TaPb2ScO6 (#25) was studied in HSE03, where its calculated bandgap energy equals 3.5 eV. CuO (Fm-3m) was studied in DFT (PBE), where its density of electronic states g(E) within roughly 0.4 eV on either side of the Fermi level equals 0.766 states/eV per atom. CrYO3 (#62) (ferromagnetic (010) sheets with alternating magnetization) was studied in HSE06 hybrid DFT, where its calculated smallest valence-to-conduction band gap at the same k-point equals 4.035 eV and its largest local magnetic moment (spin contribution) equals 2.859 μB. In experiments on CrYO3 (Pnma), the ordered moment is 2.45 μB (for Cr, at 12 K, by neutron diffraction, on a powder). NiSi2 (Fm-3m) (-2.25% uniaxial strain along [110]) was studied in MACE-MPA-0 (machine-learned potential) (remark: without LO-TO splitting), where its maximum zone-center phonon frequency (no LO-TO splitting) equals 286 cm^-1. Within DFT-LDA, NiVHfSi2 (#119) is found to have a calculated bandgap energy of 0.0 eV. AlBN2 (#156) was studied in HSE06@PBE, where its calculated smallest valence-to-conduction band gap at the same k-point equals 6.532 eV. Within LAK, BaK2GeO4 (#5) (fixed K2PbGeO4 cell) is found to have a direction-averaged hole mass mh (harmonic mean) of 2.080 m_0. Within DFT (PBEsol), CoFeMn (#107) (+2% uniaxial strain parallel to [100]) is found to have a density of electronic states g(E) within roughly 0.2 eV on either side of the Fermi level of 1.136 states/eV per atom, a mean Fermi speed of 2.695 10⁵ m/s, a largest local magnetic moment (spin contribution) of 2.377 μB, an elastic strain energy of 1.932 meV atom⁻¹ and a stress along the uniaxial loading direction (positive for tension) of 2.860 GPa. Within DFT (PBEsol), ordered ZnSe0.5Te0.5 (#156) is found to have a lowest optical-branch frequency at the BZ center (negative for an imaginary mode) of 43.96 cm^-1. Within MACE-MPA-0 (machine-learned potential), MgAgAs-type NiLuSb (biaxially strained by +1.2% in the (111) plane) is found to have an elastic strain energy of 3.509 meV atom⁻¹ and an average in-plane stress (tensile positive) of 2.256 GPa. NbTi2SnO8 (Imm2) was studied in SevenNet-0 (machine-learned potential), where its E_f equals -2.6 eV/atom. SnMgO2 (#74) was studied in PBE+D3(BJ), where its E_f equals -1.8 eV/atom. V8Li5O16 (#2) was studied in PBE+U, where its net magnetization equals 0.0 Bohr magnetons per atom. Within DFT (PBEsol), Ga2Pt3La (#191) (biaxially strained by +1% in the (0001) plane) is found to have a density of electronic states g(E) within roughly 0.2 eV on either side of the Fermi level of 0.349 states/eV per atom, an elastic strain energy of 3.205 meV atom⁻¹ and an average in-plane stress (tensile positive) of 2.845 GPa. Within DFT (PBE), a sheet of NbWTe4 (+2% biaxial strain in its plane) (remark: doubtful: the average over energy may be far from the value at the Fermi level itself, and can even change the other way) is found to have a density of electronic states g(E) within roughly 0.2 eV on either side of the Fermi level of 0.676 states/eV per atom. ordered Ti0.5Zr0.5S2 (#156) was studied in HSE06 hybrid DFT, where its calculated bandgap energy equals 1.0 eV. Sn3Ge4Te7 (#12) (biaxially strained by -3% in the (010) plane) was studied in r2SCAN meta-GGA, where its calculated bandgap energy equals 0.0 eV. Within SevenNet-l3i5 (machine-learned potential), BaHF (#216) (remark: without LO-TO splitting) is found to have a maximum zone-center phonon frequency (no LO-TO splitting) of 784 cm^-1. SnO (#31) was studied in PBE+D3(BJ), where its calculated bandgap energy equals 1.3 eV. Experiment gives SnO (P4/nmm) a band gap of 0.7 eV. AlGa4PAs4 (#8) (biaxially strained by +1.5% in the (001) plane) was studied in DFT (PBEsol), where its average electron effective mass equals 0.05 m_0. Within r2SCAN meta-GGA, VCdAuF6 (#163) is found to have a largest local magnetic moment (spin contribution) of 1.910 μB. CaLaTi2O6 (Fm-3m) (on the lattice of CaLaRu2O6) was studied in DFT (PBE), where its average nearest-neighbor distance equals 2.138 Å and its mean Ti-site bond distance (CN = 6) equals 1.975 Å. Within DFT (PBE), Ta2O5 (Pmmn) (at 3 GPa) is found to have a lattice parameter a of 3.852 Å, a lattice parameter b of 13.08 Å, a unit-cell parameter c of 3.877 Å, a density of 7.511 g/cc, an average nearest-neighbor distance of 1.939 Å and a longest Ta bond length in the first coordination shell of 2.215 Å. Experiment gives Ta2O5 (phase not stated) at ambient pressure a density of 8.2 g/cm³ (given as specific gravity). Ti5NbC2N2 (#5) was studied in DFT (PBEsol), where its cell volume per atom equals 11 Å3/atom.